Calculated properties

- HfZrGe2O8 [I-4, No. 82]: DFT (PBE) calculated smallest direct gap 4.026 eV
- Y2HfGeO7 [Cm]: DFT (PBEsol) mean electron mass 0.47 electron masses
- Zn2SeTe [P3m1], +3% biaxial strain in the (0001) plane: PBEsol+D3 (remark: without LO-TO splitting) top optical phonon 223 cm⁻¹
- W4Mo3 [Fmmm, No. 69], -0.5% biaxial strain in the (001) plane: vdW-DF-cx density of states within about 0.2 eV of the Fermi level 0.537 states/eV per atom
- PbSiGe2 [Pmm2, No. 25]: MACE-MPA-0 (machine-learned potential) (remark: without LO-TO splitting) top optical phonon 294 cm⁻¹
- V2CN [P4/mmm, No. 123], -0.8% biaxial strain in the (110) plane: GFN1-xTB (tight binding) (remark: without LO-TO splitting) top optical phonon 513 cm⁻¹
- CdHgZr2S6 [R32, No. 155], -0.8% biaxial strain in the (0001) plane: r2SCAN meta-GGA calculated smallest direct gap 1.569 eV
- ZrTiO4 [Cm], -0.8% uniaxial strain along [010]: DFT-LDA volume 13.0 Å³ per atom
- BeZnSTe [Cm, No. 8], -0.8% biaxial strain in the (001) plane: r2SCAN meta-GGA energy relative to the unstrained cell 1.099 meV/atom, mean in-plane stress, positive in tension -0.981 GPa
- MgCd2ZnO4 [P3m1, No. 156]: SevenNet-l3i5 (machine-learned potential) bulk modulus 105 GPa
- HgZnTe2 [P3m1, No. 156]: Stillinger-Weber (force field) volume 30.9 Å³ per atom
- zinc-blende mercuric selenide, +4.5% biaxial strain in the (001) plane, other dimensions held: DFT (PBEsol) (remark: without LO-TO splitting) top optical phonon 99 cm⁻¹ [measured: unstrained HgSe (F-43m): highest zone-centre phonon = 133 cm⁻¹ (90 K, Raman scattering)]
- Sc4InN5 [Immm, No. 71], +2.4% uniaxial strain along [001]: DFT (PBEsol) volume 11.6 Å³ per atom
- YZn [Pm-3m], on the lattice of LaZn: DFT (PBE) density of states within about 0.2 eV of the Fermi level 1.113 states/eV per atom, mean Fermi velocity 3.255 10⁵ m/s
- SiC (silicon carbide) [P63/mmc, No. 194], -2% uniaxial strain along [11-20]: DFT (PBE) (remark: without LO-TO splitting) top optical phonon 766 cm⁻¹ [measured: unstrained SiC (3-layer polytype, F-43m): highest zone-centre phonon = 795 cm⁻¹ (Raman)]
- SrZrO3 [Pm-3m], at 20 GPa: HSE06@PBE calculated band gap 5.41 eV
- CaPbSn2O6 [Pmm2, No. 25]: DFT (PBEsol) (remark: doubtful) hole mass (harmonic mean over directions) 1.960 m_e
- BaPI [Cc], +2.4% biaxial strain in the (100) plane, other dimensions held: HSE06@PBE calculated smallest direct gap 0.944 eV
- InGa2N3 [P3m1, No. 156], -2% biaxial strain in the (0001) plane: DFT (PBEsol) strain normal to the (0001) plane 1.124 %
- ScGa2AlN4 [P3m1, No. 156], +2.4% biaxial strain in the (0001) plane: r2SCAN meta-GGA calculated band gap 2.53 eV
- CaGa2As2 [P21/c, No. 14]: DFT (PBEsol) energy of formation -0.56 eV per atom
- Zn2SSe [R3m, No. 160], +2.4% uniaxial strain along [0001]: DFT (PBEsol) calculated band gap 1.28 eV
- ZrS2, sheet: GFN1-xTB (tight binding) (remark: without LO-TO splitting) top optical phonon 283 cm⁻¹
- cubic Laves phase HfMo2: DFT (PBE) density of states within about 0.2 eV of the Fermi level 0.533 states/eV per atom
- Cd4SSe2Te [Pm, No. 6], +1% biaxial strain in the (001) plane: r2SCAN meta-GGA lattice constant a 7.204 Å, lattice constant b 4.413 Å, lattice constant c 7.488 Å, density 5.352 g/cm³, mean distance to the nearest neighbour 2.632 Å, shortest distance from Se to its first shell of neighbours 2.633 Å
- Sr2HfNbO6 [Pmmm, No. 47]: r2SCAN meta-GGA volume 13.5 Å³ per atom
- PbSi4C7 [P-6, No. 174], +1.5% uniaxial strain along [1-100], other dimensions held: PBE+D3(BJ) energy relative to the unstrained cell 4.755 meV/atom, uniaxial stress, positive in tension 7.588 GPa
- GeHf3O8 [C2, No. 5], +3.38% shear strain between [001] and [010]: r²SCAN+rVV10 (remark: doubtful: it includes the strain energy of another functional's geometry) energy relative to the unstrained cell 1.988 meV/atom
- MoSeTe, sheet, +1.5% biaxial strain in its plane: DFT (PBEsol) (remark: doubtful) ionization potential 5.01 eV
- K2AgBr3 [P-3m1, No. 164]: DFT (PBEsol) elastic constant C33 32.48 GPa, elastic constant C44 12.75 GPa, Poisson's ratio (Hill average) 0.381, longitudinal speed of sound in a polycrystal 2.865 km/s, transverse speed of sound in a polycrystal 1.258 km/s, elastic Debye temperature 136.0 K
- SrMg2Sb2 [P-3m1, No. 164]: SCAN calculated band gap 1.33 eV
- Fe3Se4 [C2/m], spins alternating (010) planes: DFT (PBE) (remark: doubtful: it includes the strain energy of another functional's geometry) energy relative to the ferromagnetic start 41.05 meV per Fe atom